First-principles data

| formula | space group | system | theory | remark | result | expt. |
|---|---|---|---|---|---|---|
| Al₂AsP | R3m, #160 | (0001) plane strained biaxially by +1% | DFT (PBEsol) | - | cell volume per atom 22.0 A^3/atom | - |
| Cd₂HfO₆Zr | I4/m, #87 | - | vdW-DF-cx | - | effective mass of electrons 0.27 m0 | - |
| TaZrN2 | P-6m2 | - | DFT (PBE) | - | density of electronic states g(E) within roughly 0.2 eV on either side of the Fermi level 0.494 states/eV per atom; average vF 3.358 10⁵ m/s | - |
| PtSe₄Ta | P2/m, #10 | - | LDA (VWN) | - | density of electronic states g(E) within roughly 0.2 eV on either side of the Fermi level 0.553 states/eV per atom | - |
| Cd₂SeTe | Pmn2₁, #31 | - | Stillinger-Weber (force field) | without LO-TO splitting | highest Γ-point phonon frequency 246 1/cm | - |
| NbC | P63/mmc | on the lattice of NbN | DFT (PBE) | - | mean nearest-neighbour (NN) spacing 2.215 Å; mean distance between the carbon site and the 6 closest atoms 2.215 Å | - |
| CdIn2Te4 | P1 | - | r2SCAN meta-GGA | - | theoretical energy gap 0.84 eV | CdIn2Te4 (I-4): band gap 1.27 eV (optical absorption) |
| AlBGaN₃ | P3m1, #156 | at p = 2.5 GPa | mBJ | - | effective mass of electrons 0.45 m0 | - |
| delta-AuSn | P6₃/mmc, #194 | - | r2SCAN meta-GGA | without LO-TO splitting | highest Γ-point phonon frequency 157 1/cm | - |
| Cu₃Ni₂ | C2/m, #12 | - | DFT (PBEsol) | doubtful: the average over energy may be far from the value at the Fermi level itself, and can even change the other way | density of electronic states g(E) within roughly 0.2 eV on either side of the Fermi level 0.770 states/eV per atom | - |
| F₄GaTl | I4̄m2, #119 | - | DFT-LDA | - | minimum optical phonon frequency ω_min at the Γ point (imaginary modes negative) -43.96 1/cm | - |
| CGe₂Si | P3m1, #156 | - | r2SCAN meta-GGA | - | lattice parameter a 3.709 Å; unit-cell parameter c 11.97 Å; crystal density 4.315 g/cc; mean nearest-neighbour (NN) spacing 2.131 Å; shortest Ge–neighbor distance in the first coordination shell 1.961 Å; first-shell Ge bond distance (max.) 2.428 Å | - |